Within BLYP, BaSrMoWO8 [I-4] (remark: doubtful) is found to have an effective mass of electrons of 2.65 m0.

orthorhombic Pb$_2$SbTaO$_6$ [Pmm2, #25] was studied in HSE06@PBE, where its calculated E$_g$^dir equals 2.018 eV.

Within PET-MAD-S 1.6 (machine-learned potential), monoclinic ordered Sc$_{0.75}$In$_{0.25}$N [C2/m, #12] (C2/m configuration, 38% heteroatomic pairs) is found to have a volume of 11.6 Å3/atom.

Within MACE-MPA-0 (machine-learned potential), Li3TlTe3 [Pm-3m] (remark: without LO-TO splitting) is found to have a maximum zone-center phonon frequency (no LO-TO splitting) of 158 1/cm.

Within PBEsol, cubic Os$_2$FeSn [Fm$\bar{3}$m, #225] is found to have a DOS near E$_F$ (about ±0.2 eV) of 0.852 states/eV per atom, a mean Fermi speed of 3.133 10⁵ m/s, a spin polarization near the Fermi level of 30.70 % and a largest single-site spin moment (m$_{max}$) of 3.066 Bohr magnetons.

trigonal In$_3$Sb$_2$As [P3m1, #156] was studied in PBE+D3(BJ), where its incompressibility equals 44 GPa.

A sheet of GeBi2Te4 (+1% uniaxial strain in its plane, at right angles to a shortest lattice vector, other dimensions held) was studied in HSE06@PBE, where its calculated band gap E$_g$ equals 0.67 eV.

TaWMo2Se8 [Pmm2] (+3.38% shear strain between [100] and [001]) was studied in LDA (remark: doubtful), where its DOS near E$_F$ (about ±0.4 eV) equals 0.271 states/eV per atom.

Within MACE-MPA-0 (machine-learned potential), half-Heusler lithium zinc phosphide (remark: without LO-TO splitting) is found to have a maximum zone-center phonon frequency (no LO-TO splitting) of 356 1/cm. Experiment gives it a highest zone-centre phonon of 363 cm⁻¹ (Raman scattering).

rock-salt SnS [Fm-3m] was studied in SevenNet-0 (machine-learned potential), where its highest Γ-point phonon frequency of the simulation cell equals 241.7 1/cm.

Within PET-OMAD-S (machine-learned potential), IrPtSi2 [P21/m] is found to have a volume of 14.5 Å3/atom.

orthorhombic Zr$_3$GeO$_8$ [Pmmm, #47] (ε_[010] = +2%, uniaxial) was studied in PET-MAD-S 1.6+D3(BJ) (machine-learned potential), where its E$_{strain}$ equals 5.272 meV atom⁻¹ and its uniaxial tensile stress (negative in compression) equals 6.920 GPa.